Calculated properties

Calculations on LaPt2B (P6222) with PBEsol with spin–orbit coupling yield an electrical resistivity along the a axis at room temperature of 77 uOhm cm and a ρ<sub>c</sub>(300 K) of 42 uOhm cm.
Calculations on Sc<sub>3</sub>As<sub>2</sub>Te (P6<sub>3</sub>/mmc) with r²SCAN yield an electrical resistivity along the a axis at room temperature of 14 uOhm cm and a ρ<sub>c</sub>(300 K) of 420 uOhm cm.
Calculations on MnSn<sub>2</sub> (I4/mcm) with PBEsol yield an electrical resistivity along the a axis at room temperature of 48 uOhm cm and a ρ<sub>c</sub>(300 K) of 92 uOhm cm.
With PBEsol, we obtain for Ni5Pt (Cmmm) an electrical resistivity along the a axis at room temperature of 2.7 uOhm cm, a b-axis resistivity at room temperature of 3.6 uOhm cm and a ρ<sub>c</sub>(300 K) of 4.0 uOhm cm.
With r²SCAN, we obtain for Hf<sub>3</sub>Ge<sub>2</sub> (P4/mbm) an electrical resistivity along the a axis at room temperature of 47 uOhm cm and a ρ<sub>c</sub>(300 K) of 41 uOhm cm. Experimentally, Hf3Ge2 (P4/mbm) has a resistivity of 110 μΩ cm (polycrystal, 293 K, four-probe).
With r²SCAN, we obtain for Sr3Al2Ge2 (Immm) an electrical resistivity along the a axis at room temperature of 39 uOhm cm, a b-axis resistivity at room temperature of 52 uOhm cm and a ρ<sub>c</sub>(300 K) of 640 uOhm cm.
Calculations on Sm<sub>2</sub>Pd<sub>2</sub>Pb (P4/mbm) with r²SCAN yield an electrical resistivity along the a axis at room temperature of 40 uOhm cm and a ρ<sub>c</sub>(300 K) of 24 uOhm cm.
Calculations on MgAgAu<sub>2</sub> (I4/mmm) with r²SCAN yield an electrical resistivity along the a axis at room temperature of 4.3 uOhm cm and a ρ<sub>c</sub>(300 K) of 4.4 uOhm cm.
With r²SCAN, we obtain for Ir<sub>3</sub>Cu (R-3m) an electrical resistivity along the a axis at room temperature of 6.2 uOhm cm and a ρ<sub>c</sub>(300 K) of 8.0 uOhm cm.
Calculations on Fe2P-type Pd<sub>2</sub>Ge with r²SCAN yield an electrical resistivity along the a axis at room temperature of 18 uOhm cm and a ρ<sub>c</sub>(300 K) of 14 uOhm cm.
Calculations on α-ZrSi (Pnma) with r²SCAN yield an electrical resistivity along the a axis at room temperature of 20 uOhm cm, a b-axis resistivity at room temperature of 20 uOhm cm and a ρ<sub>c</sub>(300 K) of 19 uOhm cm. Measurements on ZrSi (Pnma) find a resistivity of 49.4 μΩ cm (B27).
Calculations on ε-TaN (P-62m) with r²SCAN yield an electrical resistivity along the a axis at room temperature of 11 uOhm cm and a ρ<sub>c</sub>(300 K) of 12 uOhm cm. Experiment gives it a resistivity of 128 μΩ cm (ε).